Simulation summary

orthorhombic V₂WO₈ (Pmmn), (001) surface by r2SCAN+rVV10 (remark: may be polar) → specific surface energy 1.87 J/m²
orthorhombic Mg₂GeS₄ (Imma) by r2SCAN+rVV10 → magnetic moment per atom 0.00 μB/atom
tetragonal Mg₂CdAs₂ (I4₁/acd), (100) surface by r2SCAN → specific surface energy 0.70 J/m²
double perovskite barium nickel tungstate by r2SCAN+U → lowest optical phonon frequency 124 1/cm
monoclinic GdB₃O₆ (gadolinium metaborate) (Cc) by r2SCAN → volume 13.9 A^3/atom; vs lab value: GdB3O6 (C2/c): volume 9.81 Å³/atom (diffraction)
rhombohedral Ta₂In₂CS₂ (R-3m) by vdW-DF3-opt2 → ρ 8.37 g/cm^3, formation energy ΔEcp relative to the most competing phases 5 meV/atom, density of states at the Fermi level 0.33 per eV per atom
BaHfP2 (R-3m), (10-14) surface by r2SCAN → specific surface energy 0.51 J/m²
tetragonal Ag₃InGa₂Se₆ (I-4), (103) surface by r2SCAN+rVV10 → specific surface energy 0.48 J/m²
stannite Cu₂CdSiTe₄ by HSE06+D3 → magnetic moment per atom 0.00 μB/atom
monoclinic SrAuO₂ (C2/m) by an optimally tuned hybrid (PBE-based) → SR exact-exchange weight from optimal tuning 23.4 %, quadratic spread of the Wannier function used to tune the functional 1.19 Å²
monoclinic CsNdW₂O₈ (C2/c) by r2SCAN (remark: 4f levels left out) → calculated band gap 4.15 eV
tetragonal ZnGa₂GeN₄ (I-42m) by r2SCAN → upshift of the highest-wavenumber Raman line at 1% compressive linear strain 28.0 1/cm
orthorhombic Sr₂OsC₂ (Pnma) by PBEsol → ρ 6.54 g/cm^3, formation energy ΔEcp relative to the most competing phases 85 meV/atom, density of states at the Fermi level 0.34 per eV per atom
tetragonal Ag₂BeSiS₄ (I-4), (112) surface by r2SCAN → specific surface energy 0.56 J/m²
tetragonal Pd₃Au₂Cd (P4/nmm) by r2SCAN → lowest principal value of ρe-ph at 300 K from the r2SCAN functional 5.00 uOhm cm
cubic ZrNi₄Zn (F-43m) by r2SCAN → shear modulus of elasticity 78 GPa, modulus of elasticity in tension 205 GPa